DFT results

According to SevenNet-l3i5 (machine-learned potential), the neutral V_{N} defect (site 3 of 4) in ordered Sc0.875Al0.125N (C2/m) (32-atom supercell, referenced to the pure elements) has a formation enthalpy of 3.46 eV.
According to r²SCAN, the (11-20) facet of indium nitride (film 9.0 angstroms in thickness) (remark: doubtful: it includes the strain energy of another functional's geometry) has a surface energy σ of 1.49 J m-2.
At the PBE+D3(BJ) level, Hf2VSe6 (hafnium vanadium selenide) (C2/m) shows a formation energy of -1.07 eV/atom.
According to PBEsol+SOC, the (1 0 0) facet of ordered ReSi0.5Ge0.5 (P21) (film 9.6 angstroms in thickness) has a calculated band gap of 0.00 eV.
According to vdW-DF, GeLi4OS3 (Cmc21) has a hole effective mass mh* harmonically averaged over directions of 0.914 m_0.
At the GGA-PBE level, HfZrAl6 (Cmcm) (remark: doubtful: it relaxed to a cell whose proportions differ from the given one's by over 8%) shows a density of states within about 0.4 eV of the Fermi energy of 0.263 states/eV per atom and a mixing energy relative to ZrAl3 and HfAl3 in the I4/mmm structure of 0.135 meV per atom.
At the GGA-PBEsol level, the neutral V_{O} defect (site 1 of 2) in strontium sulfite (P21/m) (30 atoms/cell) shows an average displacement of first-nearest-neighbor atoms away from the defect site of -0.180 Å and a maximum host-atom displacement of 0.188 Å.
According to DFT-LDA, AsGa3PSb (P3m1) (remark: doubtful: it includes the strain energy of another functional's geometry) has a formation energy of -0.23 eV/atom.
According to DFT-LDA, the (1 0 0) facet of anatase-type tin dioxide (I41/amd) (film 6.0 angstroms in thickness) has an ionization potential of 6.81 eV. In experiments on SnO2 (rutile, P42/mnm), the ionisation energy is 8.5 eV.
At the HSE06@PBE level, GaTe (R3m) shows a calculated band gap of 0.48 eV. As measured, GaTe (layered, C2/m) has a band gap of 1.8 eV (0 K).
According to GGA-PBE, the (010) surface of CrWB2 (Amm2) (9.1 Å film) (remark: doubtful) has an E_vac − EF of 4.67 eV.
According to GGA-PBEsol, CdZrN2 (R-3m) has a calculated Eg^dir of 2.209 eV.
At the PET-MAD-S 1.6+D3(BJ) (machine-learned potential) level, the (10-10) surface of LiCaP (P-62m) (6.0 Å film) shows a surface energy σ of 1.31 J m-2.
According to PBE+D3(BJ), a sheet of VTaTe4 (P2/m) (1 layer) has a density of states within about 0.2 eV of the Fermi energy of 0.507 states/eV per atom, a spin polarisation near the Fermi level of 7.97 % and a maximum atom-resolved spin moment of 1.308 μ_B.
According to rev-vdW-DF2, a two-dimensional crystal of BiSbSnTe4 (R3m) (1-layer slab) (remark: doubtful) has an ionization potential of 5.15 eV.
According to GGA-PBEsol, WMo2N3 (P-6m2) has a formation energy of -0.47 eV/atom.
According to WC, the (0001) facet of intermetallic Sc3Cd (P63/mmc) (film 13.0 angstroms in thickness) has a density of states within about 0.2 eV of the Fermi energy of 1.739 states/eV per atom.
According to GGA-PBE, the (11-20) surface of NiAs-type CrSb (P63/mmc) (5.9 Å film) has a net magnetic moment μ of 1.52 Bohr magnetons per atom.
According to r²SCAN+D3(BJ), the La_{Ti} defect in 1T-titanium diselenide (1/9 substitution) has a density of states within about 0.4 eV of the Fermi energy of 0.242 states/eV per atom.
At the PBE0 level, a neutral N interstitial in Ge3N4 (I-43d) (28-atom cell) shows a calculated E_LUMO − E_HOMO of 2.405 eV, a total spin magnetic moment of the cell of 1 μ_B and a maximum atom-resolved spin moment of 0.352 μ_B.
At the GGA-PBEsol level, the (11-20) facet of intermetallic RuIr (R-3m) (film 4.0 angstroms in thickness) shows an E_vac − EF of 4.75 eV.
At the GGA-PBE level, the (0 1 0) facet of ordered CdSe0.2Te0.8 (R3m) (film 9.1 angstroms in thickness) (remark: doubtful: it includes the strain energy of another functional's geometry) shows a surface energy σ of 0.23 J m-2.
At the GGA-PBEsol level, C2Hf2N3Nb2Ti (Imm2) shows a volume of 10.9 Å³/atom.
According to r²SCAN+D3(BJ), a two-dimensional crystal of Bi3SbTe6 (Cm) (1-layer slab) has a cleaving energy of 0.31 J m-2.